DFT results

Gd3BO3S3 (P-1) by r²SCAN (remark: without LO-TO splitting) -> highest Γ-point phonon frequency 1300 cm-1
C15 Fe2Y by r²SCAN (remark: without LO-TO splitting) -> highest Γ-point phonon frequency 196 cm-1
VNdO3 (P-1) by r2SCAN+U (remark: without LO-TO splitting) -> highest Γ-point phonon frequency 682 cm-1
CdZnS2 (P-4m2) by r²SCAN (remark: without LO-TO splitting) -> highest Γ-point phonon frequency 308 cm-1
shandite-type Tl2Pd3S2 by r²SCAN (remark: without LO-TO splitting) -> highest Γ-point phonon frequency 342 cm-1
magnesium arsenate (Mg3(AsO4)2) (P2_1/c) by r²SCAN (remark: without LO-TO splitting) -> highest Γ-point phonon frequency 933 cm-1
K5NaCe2(SO4)6 (C2/m) by r2SCAN+U (remark: without LO-TO splitting) -> highest Γ-point phonon frequency 1232 cm-1
CuAlTeSe (Cc) by r²SCAN (remark: without LO-TO splitting) -> highest Γ-point phonon frequency 352 cm-1
Cu6GeWS8 (P63mc) by r²SCAN (remark: without LO-TO splitting) -> highest Γ-point phonon frequency 441 cm-1
ZrCrSi (Pnma) by r²SCAN (remark: without LO-TO splitting) -> highest Γ-point phonon frequency 374 cm-1
N5H16RhO3Cl6 (R32) by r2SCAN+rVV10 (remark: has imaginary modes; without LO-TO splitting) -> highest Γ-point phonon frequency 3383 cm-1
tungsten trioxide (WO3) (Pnma) by r²SCAN (remark: has imaginary modes; without LO-TO splitting) -> highest Γ-point phonon frequency 1063 cm-1
La2PN4 (Pnma) by r²SCAN (remark: has imaginary modes; without LO-TO splitting) -> highest Γ-point phonon frequency 935 cm-1
chromium(II) orthosilicate (Cr2SiO4) (Fddd) by r2SCAN+U (remark: without LO-TO splitting) -> highest Γ-point phonon frequency 974 cm-1
YCuSnSe2S (Cmcm) by r²SCAN (remark: has imaginary modes; without LO-TO splitting) -> highest Γ-point phonon frequency 282 cm-1
rhombohedral cesium germanium bromide (R3m) by r2SCAN+rVV10 (remark: without LO-TO splitting) -> highest Γ-point phonon frequency 160 cm-1; vs lab value: highest zone-centre phonon = 160 cm⁻¹ (powder, unpolarised Raman)